DFT results

Crystal	Space group	Case	Functional	Remark	Result
molybdenum aluminum silicide (Mo6AlSi)	Pm-3	-	r²SCAN	-	bulk elastic modulus 250 GPa
potassium barium copper phosphide (KBa3Cu3P3)	R3m	-	r²SCAN+rVV10	-	energy of exfoliation 32.7 meV Å⁻²; E_exf (no vdW term) 25.8 meV Å⁻²
TaTe2	P-62c	-	r²SCAN+rVV10	the magnetic order is undecided	magnetic moment 0.00 μB per atom
gallium tantalum oxide (GaTaO3)	R3m	-	HSE	-	cell volume per atom 12.8 Å³/atom
ordered KTa0.5Nb0.5Te2	P-6m2	-	r²SCAN+rVV10	-	cell volume per atom 27.8 Å³/atom
lanthanum gold telluride (La6AuTe5)	P-3m1	-	r²SCAN+D4	-	density 6.92 g/cc; decomposition energy ΔE_d (compound minus competing phases) 27 meV per atom; N(E_F) 0.64 per eV per atom
Rh-Fe-Al compound Rh2FeAl	Fm-3m	-	r²SCAN	-	formation energy -0.72 eV per atom
zirconium selenide (Zr3Se)	P42/n	(001) slab	r²SCAN	-	surface energy per unit area 1.52 J/m²
TaWCoTl	I4/mmm	-	r²SCAN	-	density 14.78 g/cc; decomposition energy ΔE_d (compound minus competing phases) 157 meV per atom; cohesion energy 5.63 eV per atom; N(E_F) 0.41 per eV per atom
potassium hafnium palladium phosphide (K2Hf3Pd9P7)	P-6	-	r²SCAN	-	cell volume per atom 16.5 Å³/atom
Rb2Y3BO4N2	R-3m	-	an estimate of Ce³⁺'s light (PBEsol ΔSCF and a learned potential's force constants)	-	Ce(III) luminescence Stokes shift (est.) 0.25 eV; estimated FWHM of each of the two Ce³⁺ emission bands at room temperature 217 meV
Cr8PaSn8As7O48	C2	-	r²SCAN+U	-	density 6.28 g/cc
TiSi2O6	C2	-	r²SCAN	-	stabilisation energy of the self-trapped hole relative to the delocalised hole 0.52 eV; energy of the self-trapped hole level above the valence band maximum 1.66 eV; depth of the small hole polaron state localised on oxygen 1.66 eV
Zr3NbN4	Cmmm	-	r²SCAN	-	formation energy -1.73 eV per atom
iron gallium boride (Fe4Ga4B)	P4/mcc	-	r²SCAN	-	formation energy -0.04 eV per atom
Cu2HgSnSeS3	Cm	-	the study of doping limits (r²SCAN, against HSE06's band edges)	-	n-type Fermi-level limit below E_C -0.13 eV; p-type dopability limit above the valence band edge 0.19 eV; max(n-type doping limit below CBM, p-type doping limit above VBM) 0.19 eV
Zr5In4	I4/mmm	-	r²SCAN	-	formation energy -0.33 eV per atom
magnesium scandium aluminum selenide (MgScAlSe4)	P4122	-	HSE	-	calculated minimum direct band gap 1.48 eV; calculated band gap including spin-orbit coupling 1.33 eV
copper nickel oxide (Cu2NiO4)	C2/m	-	r²SCAN	the magnetic order is undecided	magnetic moment 0.04 μB per atom
Li-Pt-Zn compound LiPtZn2	F-43m	-	r²SCAN+rVV10	-	density 10.39 g/cc; decomposition energy ΔE_d (compound minus competing phases) 122 meV per atom; cohesion energy 3.23 eV per atom; N(E_F) 0.27 per eV per atom
CuAlHf2N4	P3m1	(10-11) surface	r²SCAN	may be polar	surface energy per unit area 1.95 J/m²
rubidium tantalum antimonide (RbTaSb2)	C2/c	-	r²SCAN	-	shear modulus 9 GPa; elastic modulus 23 GPa
Fe-Pd compound Fe5Pd	P6/mmm	-	r²SCAN	-	magnetic moment 2.36 μB per atom
BeGa2Se4	I-4	(100) surface, slab: large	the study of adsorption in HSE06 (starting from r²SCAN+rVV10's structures)	-	HSE06 adsorption energy of CO -0.59 eV
AlTi2S6	P-31m	-	vdW-DF3-opt2	-	cell volume per atom 18.6 Å³/atom
thallium indium selenide (TlIn3Se4)	I422	(100) slab	r²SCAN+rVV10	-	surface energy per unit area 0.32 J/m²
magnesium tungsten nitride (MgWN2)	P-6m2	(0001) slab	r²SCAN	may be polar	surface energy per unit area 3.20 J/m²
tungsten sulfide (W7S30)	P1	(001) slab	r²SCAN+rVV10	-	semilocal EA 3.75 eV; VBM depth below vacuum (semi-local functional) 5.61 eV
AgInGeS4	Pna21	-	r²SCAN	-	shear modulus 15 GPa; elastic modulus 39 GPa
molybdenum cadmium arsenide (MoCd8As15)	P1	-	r²SCAN+rVV10	-	magnetic moment 0.00 μB per atom
magnesium iridium aluminum boride (Mg2Ir5AlB2)	P4/mbm	-	r²SCAN	-	bulk elastic modulus 234 GPa
titanium tantalum carbide (Ti2TaC3)	Cmmm	-	r²SCAN	-	cell volume per atom 10.5 Å³/atom